Relaxed structures from a DFT study of interstitial P in Sb2S3 (Pnma)

They can include metastable forms and reference structures, such as a clean host or a free molecule. Learned potentials proposed many of the starting structures, and made any amorphous part.

A periodic cell (PS36Sb24, charge -3), relaxed in r2SCAN+rVV10:
61
Lattice="0 0 -11.2231 0 -11.4668 0 -11.522 0 0" pbc="T T T"
S -4.517 -4.727 -11.211
Sb -7.711 -10.281 -11.076
Sb -1.856 -6.942 -10.479
Sb -5.659 -7.043 -10.409
Sb -9.506 -6.883 -10.387
S -1.354 -1.158 -10.382
S -6.053 -1.648 -10.173
S -9.498 -1.518 -10.154
S -1.871 -9.174 -9.463
Sb -3.882 -2.707 -9.488
S -9.579 -9.243 -9.357
S -5.813 -9.418 -9.315
Sb -11.436 -2.488 -8.935
S -3.858 -6.376 -8.66
S -0.017 -6.225 -8.656
Sb -7.807 -2.761 -8.749
S -7.675 -6.313 -8.607
S -3.791 -0.59 -7.602
S -7.698 -0.602 -7.466
S -11.483 -0.471 -7.429
Sb -7.68 -8.379 -7.197
Sb -3.827 -8.389 -7.154
Sb -11.499 -8.252 -7.146
S -5.711 -3.465 -6.688
S -1.879 -3.455 -6.616
S -9.63 -3.412 -6.616
S -5.733 -7.275 -5.915
S -9.581 -7.214 -5.876
S -1.932 -7.169 -5.893
Sb -5.689 -1.158 -5.804
Sb -1.973 -1.122 -5.833
Sb -9.556 -1.145 -5.613
Sb -7.567 -4.501 -4.864
Sb -3.745 -4.466 -4.766
Sb -0.025 -4.46 -4.833
S -7.697 -10.065 -4.497
S -3.864 -9.992 -4.479
S -0.077 -9.97 -4.526
S -11.414 -2.16 -4.005
S -7.623 -2.192 -4.018
S -3.852 -2.139 -4.001
Sb -5.794 -8.885 -3.267
Sb -1.94 -8.755 -3.301
Sb -9.616 -8.972 -3.219
S -9.564 -5.188 -3.122
S -5.733 -5.13 -3.133
S -1.931 -4.851 -2.982
S -9.644 -11.007 -1.757
S -5.803 -10.935 -1.757
S -1.884 -10.812 -1.805
Sb -1.502 -2.549 -1.521
Sb -9.612 -3.353 -1.389
Sb -5.913 -3.189 -1.312
S -7.755 -8.074 -0.961
S -3.863 -8.038 -0.997
S -11.52 -7.897 -1.036
P -3.787 -1.841 -0.641
S -0.094 -4.307 -0.242
Sb -3.861 -10.498 -0.12
Sb -0.006 -10.215 -0.001
S -8.041 -4.609 -0.027

A periodic cell (PS72Sb48, charge -3), relaxed in r2SCAN+rVV10:
121
Lattice="0 11.4668 -11.2231 0 -11.4668 -11.2231 -11.522 0 -11.2231" pbc="T T T"
Sb -11.425 3.148 -29.757
Sb -9.587 -1.196 -28.154
S -11.472 1.419 -27.017
S -7.68 1.397 -26.961
S -7.65 -2.408 -26.434
Sb -9.587 2.532 -25.727
S -9.772 -5.201 -25.604
S -9.572 6.299 -25.552
S -9.643 0.527 -24.201
S -5.769 0.511 -24.181
Sb -9.615 -3.185 -23.813
Sb -5.186 -2.657 -23.556
S -7.687 3.437 -23.466
S -11.507 -8.042 -23.443
S -7.598 7.127 -22.776
S -11.285 7.046 -22.575
S -7.994 -4.362 -22.492
Sb -3.827 1.172 -22.477
Sb -11.423 -10.282 -22.429
Sb -7.711 1.213 -22.428
Sb -9.493 -6.921 -21.669
Sb -9.72 4.636 -21.686
Sb -5.745 4.568 -21.613
S -9.611 -1.401 -21.449
S -5.72 -1.441 -21.418
S -9.611 9.992 -21.426
S -1.982 -1.376 -21.33
S -5.784 2.276 -20.7
S -1.882 2.281 -20.685
S -9.627 -9.198 -20.591
S -9.581 2.33 -20.605
Sb -7.788 -2.619 -20.197
Sb -11.413 8.858 -20.099
Sb -7.615 8.855 -20.019
S -7.647 -6.311 -19.903
S -3.875 -6.32 -19.879
Sb -3.815 -2.616 -19.89
S -11.515 5.212 -19.885
S -7.632 5.236 -19.885
S -3.832 5.158 -19.905
S -7.627 -0.467 -18.743
S -3.861 -0.466 -18.662
S -0.024 -0.482 -18.677
S -7.697 10.947 -18.663
Sb -7.793 3.123 -18.551
Sb -7.655 -8.333 -18.405
Sb -3.735 3.014 -18.33
S -5.776 8.031 -18.075
S -1.996 -3.384 -17.96
S -9.521 -3.348 -17.996
S -9.7 8.081 -18.05
S -5.754 -3.37 -17.904
S -9.562 -7.229 -17.165
S -9.606 4.223 -17.158
S -1.898 4.249 -17.172
S -5.702 4.264 -17.195
S -5.757 -7.235 -17.106
S -1.93 -7.241 -17.129
Sb -9.669 -1.123 -16.932
Sb -5.879 -1.087 -16.92
Sb -1.934 -1.1 -16.894
Sb -5.772 10.169 -16.854
Sb -0.11 -4.566 -16.061
Sb -7.727 -4.522 -16.06
Sb -3.914 -4.497 -16.116
Sb -7.865 6.725 -16.056
Sb -3.539 6.719 -16.143
Sb -11.437 -4.55 -16.033
S -3.608 1.394 -16.023
S -7.694 1.523 -15.789
S -3.841 -10.08 -15.739
S -3.832 9.08 -15.323
S -0.038 -2.266 -15.2
S -11.443 -2.208 -15.231
S -7.688 -2.226 -15.177
S -3.866 -2.244 -15.14
Sb -5.94 3.206 -14.9
Sb -1.922 2.581 -14.737
Sb -9.606 2.533 -14.56
Sb -5.768 -8.939 -14.503
Sb -1.916 -8.941 -14.52
S -5.788 -5.162 -14.372
S -1.949 -5.176 -14.368
S -1.74 6.37 -14.426
S -4.735 5.762 -14.09
P -6.809 5.529 -14.043
S -1.898 -10.949 -12.96
S -9.55 0.505 -12.999
S -5.732 0.516 -12.961
S -1.931 0.561 -13.039
Sb -5.759 -3.14 -12.782
Sb -1.951 -3.131 -12.776
Sb -9.612 -3.178 -12.547
Sb -2.285 8.864 -12.31
S -3.826 -8.034 -12.227
S 0.001 3.475 -12.152
S -7.678 3.308 -12.089
S -3.801 3.367 -12.098
S -3.843 -4.315 -11.615
S -0.093 -4.323 -11.563
Sb -7.564 0.969 -11.278
Sb -3.915 1.021 -11.293
Sb -0.093 1.155 -11.282
S -3.687 7.101 -11.267
Sb -5.737 4.439 -10.506
Sb -1.9 -6.908 -10.421
Sb -2.003 4.501 -10.44
S -5.734 -1.541 -10.161
S -1.894 -1.471 -10.243
S -5.739 2.208 -9.442
S -1.877 2.282 -9.37
Sb -0.032 -2.523 -8.906
Sb -3.838 -2.592 -8.821
S -0.008 -6.234 -8.685
S -0.002 -0.468 -7.47
S -3.827 -0.522 -7.435
Sb -3.84 3.123 -7.173
Sb -0.032 3.139 -7.25
S -1.808 -3.394 -6.769
Sb -1.962 -1.188 -5.658
S -0.005 1.391 -4.529

A periodic cell (PS36Sb24, charge -1), relaxed in r2SCAN+rVV10 with forces of up to 0.12 eV/Å left:
61
Lattice="0 0 -11.2231 0 -11.4668 0 -11.522 0 0" pbc="T T T"
P -6.708 -1.513 -10.854
Sb -9.517 -6.935 -10.563
Sb -5.719 -6.836 -10.608
Sb -1.845 -6.841 -10.48
S -9.848 -1.518 -10.112
S -1.878 -1.416 -10.107
S -5.203 -0.718 -9.681
S -5.699 -9.088 -9.611
S -9.61 -9.158 -9.483
S -1.886 -9.131 -9.532
Sb -7.971 -2.749 -9.067
S -7.636 -6.278 -8.776
S -3.797 -6.223 -8.76
Sb -0.121 -2.632 -8.838
Sb -3.724 -2.514 -8.833
S -11.504 -6.229 -8.732
S -7.753 -0.738 -7.399
Sb -11.477 -8.281 -7.277
Sb -7.637 -8.31 -7.29
Sb -3.789 -8.268 -7.285
S -0.061 -0.64 -7.265
S -3.711 -0.603 -7.144
S -5.768 -3.569 -6.563
S -9.698 -3.588 -6.502
S -1.931 -3.509 -6.444
S -9.535 -7.214 -5.992
S -5.719 -7.211 -5.998
S -1.889 -7.198 -5.96
Sb -9.611 -1.282 -5.634
Sb -5.834 -1.314 -5.604
Sb -1.924 -1.257 -5.424
Sb -7.646 -4.696 -4.805
Sb -3.881 -4.66 -4.778
Sb -0.018 -4.652 -4.825
S -11.506 -10.043 -4.633
S -7.676 -10.047 -4.617
S -3.841 -10.014 -4.575
S -7.707 -2.399 -3.84
S -3.903 -2.376 -3.783
S -11.504 -2.434 -3.723
Sb -9.582 -8.969 -3.356
Sb -5.772 -8.852 -3.377
Sb -1.896 -8.921 -3.38
S -5.789 -5.395 -3.108
S -9.606 -5.321 -3.079
S -1.998 -5.264 -2.991
S -1.855 -10.947 -1.854
S -9.574 -11.012 -1.825
S -5.755 -10.894 -1.823
Sb -9.661 -3.289 -1.626
Sb -5.839 -3.194 -1.568
Sb -1.954 -3.208 -1.583
S -3.814 -7.867 -1.165
S -11.486 -8.016 -1.054
S -7.675 -7.905 -1.126
S -7.768 -4.433 -0.332
S -0.048 -4.335 -0.298
S -3.924 -4.13 -0.174
Sb -7.668 -10.301 -0.133
Sb -0.003 -10.278 -0.083
Sb -3.818 -10.13 -0.13

A periodic cell (PS36Sb24, charge -1), relaxed in r2SCAN+rVV10 with forces of up to 0.23 eV/Å left:
61
Lattice="0 0 -11.2231 0 -11.4668 0 -11.522 0 0" pbc="T T T"
Sb -7.551 -10.187 -11.187
Sb -11.319 -10.294 -11.103
Sb -3.75 -10.18 -11.107
Sb -1.894 -6.853 -10.428
Sb -9.616 -6.805 -10.383
Sb -5.765 -6.78 -10.41
S -1.882 -1.464 -10.259
S -9.635 -1.394 -10.225
S -5.771 -1.422 -10.211
S -1.897 -9.088 -9.371
S -9.501 -9.103 -9.339
S -5.806 -9 -9.344
Sb -11.45 -2.56 -8.927
Sb -7.673 -2.514 -8.92
Sb -3.89 -2.522 -8.925
S -3.813 -6.157 -8.661
S -11.471 -6.236 -8.636
S -7.692 -6.085 -8.603
S -7.725 -0.464 -7.477
S -3.804 -0.492 -7.466
S -0.049 -0.524 -7.413
Sb -11.435 -8.298 -7.17
Sb -7.642 -8.185 -7.225
Sb -3.816 -8.226 -7.197
S -5.81 -3.383 -6.843
S -1.898 -3.491 -6.682
S -9.589 -3.393 -6.703
S -1.85 -7.168 -5.951
S -9.586 -7.178 -5.851
S -5.723 -7.143 -5.888
Sb -5.796 -1.152 -5.761
Sb -9.663 -1.142 -5.692
Sb -1.972 -1.243 -5.6
Sb -3.783 -4.711 -5.003
Sb -0.032 -4.556 -4.895
Sb -7.694 -4.526 -4.891
S -7.695 -10.001 -4.486
S -0.042 -9.998 -4.484
S -3.824 -9.922 -4.536
S -3.981 -2.423 -4.184
S -11.489 -2.265 -3.975
S -7.655 -2.243 -3.976
Sb -9.618 -8.881 -3.264
Sb -5.783 -8.853 -3.269
Sb -1.932 -8.734 -3.34
S -5.729 -5.171 -3.181
S -1.944 -5.078 -3.213
S -9.557 -5.179 -3.143
S -2.718 -0.807 -2.396
S -9.538 -10.89 -1.688
S -5.702 -10.833 -1.7
Sb -5.675 -3.112 -1.711
P -1.858 -10.599 -1.561
Sb -9.517 -3.226 -1.503
Sb -1.771 -2.998 -1.347
S -7.619 -7.937 -0.971
S -11.478 -7.999 -0.873
S -3.855 -7.887 -0.855
S -7.52 -4.25 -0.386
S -3.785 -4.183 -0.398
S -11.133 -4.446 -0.11

A periodic cell (PS36Sb24, charge +1), relaxed in r2SCAN+rVV10 with forces of up to 0.14 eV/Å left:
61
Lattice="0 0 -11.2231 0 -11.4668 0 -11.522 0 0" pbc="T T T"
Sb -0.014 -10.288 -11.208
Sb -3.891 -10.218 -11.215
Sb -5.758 -6.784 -10.522
Sb -1.915 -6.804 -10.511
Sb -9.595 -6.853 -10.412
S -5.784 -1.453 -10.251
S -1.903 -1.47 -10.267
S -9.625 -1.47 -10.203
S -9.587 -9.157 -9.522
S -5.768 -9.07 -9.49
S -1.98 -9.042 -9.419
Sb -3.842 -2.886 -9.434
Sb -7.669 -2.586 -8.989
Sb -0.021 -2.628 -9.024
S -3.903 -5.795 -8.924
S -11.504 -6.248 -8.709
S -7.688 -6.227 -8.702
Sb -3.858 -8.067 -7.476
S -7.688 -0.561 -7.423
S -0.03 -0.626 -7.434
S -3.902 -0.479 -7.296
Sb -7.685 -8.285 -7.18
Sb -0.024 -8.292 -7.155
S -1.912 -3.647 -6.673
S -9.597 -3.507 -6.666
S -5.723 -3.447 -6.652
P -3.018 -10.268 -6.313
S -5.76 -7.292 -5.892
S -9.6 -7.185 -5.911
S -1.942 -7.196 -5.95
Sb -9.622 -1.212 -5.757
Sb -1.855 -1.386 -5.653
Sb -5.853 -1.23 -5.606
Sb -11.503 -4.668 -4.955
Sb -7.677 -4.622 -4.914
Sb -3.845 -4.624 -4.941
S -7.757 -10.026 -4.511
S -0.025 -10.026 -4.543
S -3.84 -10.275 -4.369
S -11.5 -2.383 -3.942
S -3.842 -2.386 -3.868
S -7.704 -2.345 -3.912
Sb -9.658 -8.906 -3.284
Sb -5.931 -8.862 -3.234
Sb -1.856 -8.927 -3.178
S -1.916 -5.239 -3.152
S -9.568 -5.238 -3.146
S -5.776 -5.219 -3.123
S -5.746 -10.912 -1.775
Sb -5.845 -3.113 -1.769
Sb -1.822 -3.136 -1.796
S -9.662 -10.944 -1.728
S -1.917 -10.947 -1.715
Sb -9.586 -3.238 -1.602
S -7.684 -8.031 -1.088
S -3.845 -7.966 -1.013
S -0.06 -8.029 -1.026
S -3.829 -4.181 -0.476
S -11.503 -4.329 -0.388
S -7.662 -4.285 -0.342
Sb -7.736 -10.259 -0.023

A periodic cell (PS36Sb24, charge +3), relaxed in r2SCAN+rVV10 with forces of up to 0.29 eV/Å left:
61
Lattice="0 0 -11.2231 0 -11.4668 0 -11.522 0 0" pbc="T T T"
Sb -7.758 -10.259 -11.104
Sb -3.772 -10.283 -11.136
Sb -9.513 -6.893 -10.381
Sb -5.735 -6.931 -10.441
Sb -1.854 -6.858 -10.326
S -5.834 -1.531 -10.258
S -9.701 -1.453 -10.211
S -1.998 -1.447 -10.211
S -9.631 -9.215 -9.491
S -1.924 -9.222 -9.511
S -5.745 -9.163 -9.375
Sb -0.079 -2.556 -8.975
Sb -7.806 -2.561 -8.889
Sb -3.871 -2.572 -8.892
S -3.775 -6.279 -8.666
S -11.508 -6.339 -8.608
S -7.722 -6.282 -8.639
S -3.922 -0.55 -7.413
S -0.063 -0.583 -7.373
S -7.748 -0.541 -7.421
Sb -3.783 -8.358 -7.255
Sb -7.712 -8.365 -7.21
Sb -11.513 -8.375 -7.03
S -9.669 -3.488 -6.656
S -5.822 -3.516 -6.705
S -2.002 -3.454 -6.633
S -5.728 -7.157 -5.999
S -1.92 -7.296 -5.851
S -9.571 -7.286 -5.848
Sb -5.829 -1.247 -5.674
Sb -9.663 -1.236 -5.629
Sb -1.983 -1.178 -5.634
Sb -7.843 -4.592 -4.974
Sb -3.874 -4.435 -5.034
Sb -0.085 -4.64 -4.81
S -4.172 -10.217 -4.554
S -7.555 -10.087 -4.516
S -11.429 -10.002 -4.419
S -7.746 -2.377 -3.915
S -3.919 -2.273 -3.916
S -0.075 -2.337 -3.888
Sb -4.786 -7.397 -3.526
P -5.825 -9.758 -3.422
Sb -9.517 -8.881 -3.123
Sb -1.722 -8.941 -3.057
S -9.676 -5.263 -3.135
S -1.994 -5.257 -3.129
S -5.942 -5.235 -3.108
S -5.821 -11.002 -1.794
S -9.535 -10.976 -1.712
S -1.967 -11.035 -1.729
Sb -1.968 -3.253 -1.598
Sb -9.636 -3.232 -1.622
Sb -5.794 -3.144 -1.274
S -0.022 -8.134 -1.165
S -7.659 -8.017 -0.915
S -3.878 -8.003 -0.913
S -7.742 -4.357 -0.269
S -3.865 -4.391 -0.274
S -0.037 -4.314 -0.335
Sb -11.505 -10.399 -0.039

A periodic cell (PS72Sb48, charge +3), relaxed in r2SCAN+rVV10:
121
Lattice="0 11.4668 -11.2231 0 -11.4668 -11.2231 -11.522 0 -11.2231" pbc="T T T"
S -11.498 -0.502 -29.801
Sb -11.463 3.179 -29.552
Sb -9.554 -1.173 -28.052
S -7.57 1.41 -27.008
S -11.378 1.487 -26.915
S -7.664 -2.323 -26.32
Sb -9.436 2.58 -25.751
S -9.636 -5.2 -25.548
S -9.585 6.24 -25.523
S -9.456 0.533 -24.197
S -5.701 0.536 -24.172
Sb -9.604 -3.178 -24.006
Sb -5.749 -3.064 -23.668
S -11.513 3.371 -23.617
S -11.45 -8.042 -23.497
S -7.615 3.468 -23.37
S -7.715 -4.287 -22.679
S -11.496 7.193 -22.727
S -7.666 7.176 -22.748
Sb -11.518 -10.309 -22.482
Sb -11.392 1.124 -22.492
Sb -7.611 1.171 -22.427
Sb -3.802 1.186 -22.418
Sb -5.682 4.541 -21.797
Sb -9.507 -6.877 -21.662
Sb -9.519 4.618 -21.564
S -5.741 -1.539 -21.43
S -1.89 -1.454 -21.387
S -9.637 -1.438 -21.388
S -9.574 10.061 -21.4
S -9.558 -9.171 -20.702
S -9.631 2.289 -20.732
S -1.867 2.345 -20.639
S -5.72 2.358 -20.631
Sb -7.657 8.966 -20.161
Sb -3.766 -2.579 -20.062
Sb -11.486 8.951 -20.126
Sb -7.735 -2.565 -20.029
S -11.441 -6.251 -19.856
S -7.649 -6.261 -19.887
S -3.766 -6.267 -19.872
S -7.721 5.234 -19.887
S -3.759 5.261 -19.91
S -11.52 5.173 -19.84
S -7.664 -0.488 -18.649
S -3.854 -0.515 -18.647
S -7.663 10.948 -18.588
Sb -3.737 3.174 -18.542
Sb -7.63 -8.316 -18.375
Sb -7.711 3.183 -18.424
Sb -11.51 3.133 -18.271
S -5.763 -3.492 -17.917
S -9.584 -3.433 -17.875
S -1.92 -3.407 -17.862
S -9.595 8.04 -17.841
S -5.739 8.03 -17.828
S -5.739 4.382 -17.251
S -9.521 -7.191 -17.088
S -5.704 -7.201 -17.141
S -1.9 -7.191 -17.078
S -9.599 4.246 -17.088
S -1.881 4.2 -17.108
Sb -5.742 -1.21 -16.926
Sb -1.878 -1.162 -16.854
Sb -9.616 -1.199 -16.845
Sb -5.765 10.3 -16.816
Sb -3.773 7.073 -16.233
Sb -7.697 -4.564 -16.094
Sb -3.847 -4.565 -16.077
Sb -0.014 -4.556 -16.062
Sb -7.753 6.902 -16.12
Sb -11.51 -4.6 -15.984
S -3.801 -10.035 -15.773
S -4.207 1.308 -15.825
S -7.594 1.438 -15.733
S -11.482 1.507 -15.682
S -11.488 -2.29 -15.091
S -7.682 -2.314 -15.099
S -3.848 -2.302 -15.108
S -0.019 -2.275 -15.106
S -3.847 9.213 -15.066
Sb -4.763 4.09 -14.799
P -5.85 1.734 -14.684
Sb -5.695 -8.926 -14.518
Sb -1.907 -8.882 -14.505
S -5.754 -5.235 -14.341
S -1.918 -5.22 -14.33
Sb -9.627 2.645 -14.272
S -5.921 6.25 -14.261
S -1.877 6.256 -14.31
Sb -1.625 2.58 -14.242
S -1.93 -10.918 -12.961
S -5.803 0.5 -13.046
S -1.905 0.47 -12.992
S -9.569 0.535 -12.935
Sb -9.573 -3.19 -12.792
Sb -5.755 -3.212 -12.837
Sb -1.936 -3.198 -12.822
Sb -1.886 8.269 -12.773
S -3.818 -7.99 -12.154
S -7.634 3.474 -12.169
S -3.825 3.492 -12.194
S -3.839 -4.286 -11.535
S -0.002 -4.266 -11.529
S -3.805 7.129 -11.506
Sb -3.721 1.221 -11.186
Sb -7.717 1.247 -11.1
Sb -5.735 4.581 -10.394
Sb -1.837 -6.815 -10.32
Sb -1.884 4.633 -10.325
S -5.75 -1.378 -10.192
S -1.937 -1.386 -10.203
S -1.886 2.264 -9.556
S -5.706 2.309 -9.431
Sb -0.025 -2.507 -8.951
Sb -3.85 -2.482 -8.942
S -3.833 -0.504 -7.357
S -0.026 -0.526 -7.357
Sb -3.798 3.135 -7.12
S -1.934 -3.427 -6.578
Sb -1.933 -1.127 -5.608

A periodic cell (PS36Sb24, charge +3), relaxed in r2SCAN+rVV10 with forces of up to 0.12 eV/Å left:
61
Lattice="0 0 -11.2231 0 -11.4668 0 -11.522 0 0" pbc="T T T"
Sb -11.455 -10.251 -11.14
Sb -4.081 -10.021 -11.123
Sb -9.656 -6.855 -10.513
Sb -1.953 -6.875 -10.525
Sb -5.831 -6.779 -10.463
S -9.56 -1.476 -10.103
S -5.734 -1.402 -10.132
S -1.95 -1.22 -10.075
S -5.786 -9.121 -9.48
S -2.004 -9.148 -9.505
S -9.612 -9.084 -9.413
Sb -7.626 -2.58 -8.963
Sb -3.895 -2.543 -8.791
S -7.677 -6.209 -8.715
S -3.857 -6.195 -8.717
S -0.059 -6.213 -8.719
Sb -11.301 -2.618 -8.638
S -7.634 -0.509 -7.358
S -0.007 -0.497 -7.382
Sb -11.432 -8.282 -7.34
Sb -3.93 -8.24 -7.27
S -3.804 -0.505 -7.339
Sb -7.688 -8.212 -7.143
S -9.648 -3.363 -6.703
S -5.68 -3.395 -6.635
S -1.871 -3.443 -6.591
S -1.937 -7.197 -5.929
S -9.618 -7.148 -5.948
S -5.759 -7.122 -5.895
Sb -9.486 -1.095 -5.651
Sb -1.887 -1.179 -5.569
Sb -5.742 -1.128 -5.624
Sb -3.861 -4.532 -4.957
Sb -11.48 -4.556 -4.837
Sb -7.634 -4.583 -4.712
S -7.75 -9.964 -4.561
S -3.899 -10.028 -4.562
S -0.068 -10.013 -4.584
S -7.699 -2.243 -3.925
Sb -1.984 -8.641 -3.77
S -3.771 -2.332 -3.834
S -0.03 -2.337 -3.745
Sb -9.675 -8.869 -3.308
Sb -5.813 -8.851 -3.32
S -1.887 -5.338 -3.18
S -5.749 -5.147 -3.091
S -9.54 -5.182 -3.044
S -1.562 -11.191 -1.831
S -9.624 -10.916 -1.772
S -5.83 -10.875 -1.763
Sb -1.867 -3.368 -1.742
Sb -9.571 -3.122 -1.529
Sb -5.693 -3.101 -1.528
S -3.853 -7.916 -1.063
S -7.735 -7.961 -0.996
S -0.018 -8.016 -0.961
P -2.761 -0.984 -0.746
S -3.806 -4.267 -0.331
S -11.514 -4.222 -0.316
S -7.609 -4.23 -0.268
Sb -7.749 -10.281 -0.139

A periodic cell (PS36Sb24, charge +3), relaxed in r2SCAN+rVV10:
61
Lattice="0 0 -11.2231 0 -11.4668 0 -11.522 0 0" pbc="T T T"
Sb -7.433 -10.257 -11.207
Sb -3.768 -10.189 -11.138
Sb -5.724 -6.857 -10.547
Sb -9.524 -6.77 -10.483
Sb -1.928 -6.822 -10.296
S -5.847 -1.461 -10.106
S -9.657 -1.392 -10.113
S -1.853 -1.174 -9.979
S -9.808 -9.268 -9.772
S -5.721 -9.109 -9.443
S -1.883 -9.098 -9.362
Sb -7.75 -2.546 -8.872
Sb -11.511 -2.495 -8.763
S -7.774 -6.316 -8.728
Sb -4.058 -2.544 -8.676
S -11.447 -6.217 -8.641
S -3.799 -6.185 -8.637
Sb -3.817 -8.305 -7.267
Sb -0.018 -8.299 -7.25
S -7.723 -0.52 -7.331
S -3.84 -0.468 -7.336
S -0.007 -0.503 -7.251
Sb -7.656 -8.304 -7.113
S -5.7 -3.375 -6.726
S -9.625 -3.418 -6.586
S -1.95 -3.431 -6.567
S -5.795 -7.16 -5.98
S -9.57 -7.169 -5.874
S -1.866 -7.249 -5.908
Sb -9.612 -1.154 -5.561
Sb -5.806 -1.132 -5.629
Sb -1.935 -1.178 -5.525
Sb -11.51 -4.533 -4.954
Sb -3.852 -4.598 -4.832
Sb -7.708 -4.602 -4.729
S -3.905 -9.97 -4.633
S -11.494 -10.02 -4.527
S -7.684 -9.978 -4.54
S -7.627 -2.293 -3.883
S -0.015 -2.32 -3.865
S -3.857 -2.362 -3.802
Sb -9.59 -8.647 -3.568
Sb -1.943 -8.843 -3.504
Sb -5.748 -8.86 -3.281
S -1.918 -5.336 -3.162
S -9.587 -5.195 -3.095
S -5.776 -5.238 -3.05
S -2.302 -11.03 -1.978
S -5.705 -10.892 -1.736
S -9.486 -10.656 -1.717
Sb -1.96 -3.381 -1.674
Sb -5.754 -3.194 -1.551
Sb -9.595 -3.209 -1.497
S -0.016 -8.063 -1.122
S -7.586 -7.949 -0.937
S -3.81 -7.947 -0.939
Sb -0.504 -0.633 -0.723
P -10.836 -9.782 -0.318
S -11.514 -4.32 -0.302
S -3.83 -4.258 -0.268
S -7.694 -4.309 -0.238

A periodic cell (PS36Sb24, charge +5), relaxed in r2SCAN+rVV10 with forces of up to 0.11 eV/Å left:
61
Lattice="0 0 -11.2231 0 -11.4668 0 -11.522 0 0" pbc="T T T"
Sb -0.113 -10.328 -11.172
Sb -7.6 -10.329 -11.13
Sb -9.59 -6.985 -10.485
Sb -5.755 -7.008 -10.482
Sb -1.958 -7.047 -10.492
S -5.67 -1.59 -10.155
S -1.941 -1.581 -10.232
S -9.895 -1.787 -9.899
S -1.893 -9.352 -9.545
S -5.813 -9.328 -9.54
S -9.624 -9.198 -9.442
Sb -0.316 -3.339 -9.402
Sb -7.416 -2.953 -8.908
Sb -3.788 -2.678 -8.925
S -3.852 -6.406 -8.78
S -7.657 -6.274 -8.775
S -0.047 -6.316 -8.781
P -9.803 -1.412 -7.789
S -7.925 -0.585 -7.756
S -3.785 -0.589 -7.419
S -11.32 -0.246 -7.299
Sb -7.687 -8.259 -7.154
Sb -11.494 -8.259 -7.131
Sb -3.836 -8.329 -7.05
S -9.719 -3.28 -6.951
S -5.849 -3.416 -6.7
S -1.849 -3.451 -6.561
S -5.738 -7.165 -5.898
S -9.584 -7.099 -5.931
S -1.941 -7.149 -5.888
Sb -5.588 -1.163 -5.682
Sb -1.956 -1.194 -5.572
Sb -3.802 -4.628 -4.958
Sb -0.041 -4.489 -4.877
S -7.752 -9.98 -4.664
Sb -7.652 -4.548 -4.736
S -3.89 -10.093 -4.582
S -0.001 -9.93 -4.594
Sb -9.66 -0.553 -4.413
S -3.886 -2.216 -4.051
S -0.035 -2.266 -3.709
S -7.717 -2.279 -3.647
Sb -5.785 -9.024 -3.258
Sb -1.982 -8.988 -3.183
Sb -9.611 -8.823 -3.216
S -5.757 -5.154 -3.163
S -1.937 -5.144 -3.211
S -9.581 -5.239 -3.042
S -9.618 -11.119 -2.047
S -5.811 -11.07 -1.773
S -1.923 -11.073 -1.784
Sb -9.448 -3.212 -1.688
Sb -5.676 -3.156 -1.467
Sb -2.039 -3.149 -1.541
S -3.863 -8.171 -1.08
S -11.517 -8.149 -1.096
S -7.736 -8.155 -1.043
S -0.114 -4.412 -0.462
S -3.829 -4.463 -0.35
S -7.571 -4.306 -0.316
Sb -3.869 -10.442 -0.093
